Calculated properties

[optPBE-vdW] MoCo4Al5 in P4/mmm, +2.4% biaxial strain in the (001) plane (remark: doubtful): energy relative to the unstrained structure = 10.94 meV per atom
[DFT-HSE06] rhombohedral Li2SiTeO6 in R3: theoretical lowest direct bandgap = 5.959 eV, hole eff. mass (directional harmonic avg.) = 3.042 m₀, arithmetic mean of the Voigt and Reuss shear moduli = 42.02 GPa, E_VRH = 109.7 GPa, elastic stiffness c11 = 326.7 GPa, elastic stiffness c12 = 116.7 GPa
[PET-OMat-S (machine-learned potential)] Fe3PdNi12 in P4/mmm: K_0 = 179 GPa
[DFT-HSE06] FeCo2Ni in I-4m2, -0.8% biaxial strain in the (001) plane: density of states N(E) averaged over approximately E_F ± 0.2 eV = 0.328 states/eV per atom, spin polarisation of the electronic states near the Fermi level = -42.07 %, highest spin moment of any atom = 3.225 μ_B
[vdW-DF-cx] trigonal SnBi4S7 in P-3m1: electron effective mass = 0.19 m₀
[BLYP] monoclinic NbAg4 in C2/m, lattice parameters set to VAg4 values: density of states N(E) averaged over approximately E_F ± 0.4 eV = 0.826 states/eV per atom
[SevenNet-0 (machine-learned potential)] Fe3MnPtNi7 in Pmmm: lowest q = 0 optical phonon frequency ν_opt (minus sign if imaginary) = 43.73 cm^-1
[DFT-r2SCAN] orthorhombic BaCuZn2 in Cmcm, +0.75% uniaxial deformation along [100]: average volume per atom = 22.8 Å³ per atom
[DFT (LDA)] Cs3SF in Pm-3m: ν_VRH = 0.319, polycrystalline P-wave velocity = 3.227 km/s, transverse acoustic velocity v_T in polycrystalline form = 1.664 km/s, Θ_D (elastic) = 175.7 K
[DFT-HSE06] thoreaulite (Ta2SnO6), +2% uniaxial deformation along [010]: lattice constant a = 17.17 Å, unit-cell edge length b = 4.963 Å, lattice parameter c = 5.524 Å, D_calc = 8.136 g/cm3, mean NN distance = 1.932 Å, shortest bond length from Ta to its first coordination sphere = 1.865 Å
[PET-OMat-S (machine-learned potential)] rhombohedral AuInSTe in R3m: elastic stiffness c44 = 7.56 GPa, ν_VRH = 0.430, polycrystalline P-wave velocity = 2.913 km/s, transverse acoustic velocity v_T in polycrystalline form = 1.018 km/s, Θ_D (elastic) = 110.7 K
[MEAM (force field)] hcp Co in P63/mmc, -1.6% uniaxial strain along [1-100]: average volume per atom = 11.0 Å³ per atom [lab value: unstrained Co (P63/mmc): volume = 11.07 Å³/atom (diffraction)]
[DFT-r2SCAN] orthorhombic In7N3As3Sb in Imm2: average volume per atom = 22.9 Å³ per atom
[PET-OMat-S+D3(BJ) (machine-learned potential)] Te2Se in R3m, +1.2% biaxial strain in the (0001) plane: average volume per atom = 29.9 Å³ per atom
[DFT-r2SCAN] CaBPO5 in P3121: hole eff. mass (directional harmonic avg.) = 1.365 m₀
[MN12-SX] hexagonal LaInGa in P6_3/mmc: density of states N(E) averaged over approximately E_F ± 0.2 eV = 0.437 states/eV per atom